{"formula": "chromium selenide bromide (CrSeBr)", "sg": "C2/m, no. 12", "case": "with the lattice vectors of CrTeBr", "xc": "r²SCAN", "highest spin moment of any atom [Bohr magnetons]": 3.286}
{"formula": "RuRb2F6", "sg": "P-3m1, no. 164", "xc": "mBEEF", "highest spin moment of any atom [Bohr magnetons]": 1.642}
{"formula": "MgMnCl4", "sg": "P2/m", "xc": "LDA", "highest spin moment of any atom [Bohr magnetons]": 4.411}
{"formula": "Pb2Pd2Nd", "sg": "I4/mmm, no. 139", "xc": "r²SCAN", "remark": "not the ground state", "highest spin moment of any atom [Bohr magnetons]": 3.559}
{"formula": "NiBa2F6", "sg": "I4/mmm, no. 139", "measured": "ordered moment 1.9 μB (tetragonal, for Ni, 4.2 K)", "xc": "mBEEF", "highest spin moment of any atom [Bohr magnetons]": 1.779}
{"formula": "GdAsSO2", "sg": "Cm", "xc": "HSE", "highest spin moment of any atom [Bohr magnetons]": 6.853}
{"formula": "RuY6O12", "sg": "R-3, no. 148", "xc": "HSE", "highest spin moment of any atom [Bohr magnetons]": 1.483}
{"formula": "NpOSe", "sg": "P4/nmm, no. 129", "case": "+0.8% [100] uniaxial strain", "xc": "HSE", "remark": "doubtful: the cells may be in different spin or electronic states, so their differences needn't come from the stated change", "highest spin moment of any atom [Bohr magnetons]": 3.098}
{"formula": "ZrMnCu2S4", "sg": "Fmm2, no. 42", "xc": "PBEsol+SOC", "highest spin moment of any atom [Bohr magnetons]": 3.958, "largest absolute orbital contribution to an atom's magnetic moment [Bohr magnetons]": 0.004}
{"formula": "CaIrO3-type iron sesquioxide", "measured": "Fe2O3 (α, corundum, R-3c): ordered moment 5 μB (for Fe)", "xc": "MS-B86bl", "highest spin moment of any atom [Bohr magnetons]": 3.996}
{"formula": "tetragonal BFO", "measured": "BiFeO3 (R3c): ordered moment 3.9 μB (for Fe, give or take 0.2, including the spin that spreads onto neighbouring oxygen, at 5 K, by inelastic neutron scattering, on a single crystal)", "xc": "PBEsol+SOC", "highest spin moment of any atom [Bohr magnetons]": 3.673, "largest absolute orbital contribution to an atom's magnetic moment [Bohr magnetons]": 0.023}
{"formula": "IrSc2Lu4O12", "sg": "P1, no. 1", "xc": "r²SCAN", "highest spin moment of any atom [Bohr magnetons]": 1.365}
{"formula": "PtUSb", "sg": "P63/mmc, no. 194", "xc": "PBEsol+SOC", "highest spin moment of any atom [Bohr magnetons]": 1.849, "largest absolute orbital contribution to an atom's magnetic moment [Bohr magnetons]": 0.649}
{"formula": "C30H15IN9", "sg": "P1, no. 1", "case": "pressure: 1 GPa", "xc": "HSE06+D3(BJ)", "remark": "doubtful: a missing or small moment may come from starting with too little spin, or none", "highest spin moment of any atom [Bohr magnetons]": 0.000}
{"formula": "FeLa2BaS5", "sg": "I4/mcm, no. 140", "case": "ferromagnetic (101) planes stacked antiferromagnetically", "xc": "vdW-DF", "highest spin moment of any atom [Bohr magnetons]": 3.103}
{"formula": "KRhF6", "sg": "R-3", "xc": "rSCAN", "highest spin moment of any atom [Bohr magnetons]": 0.999}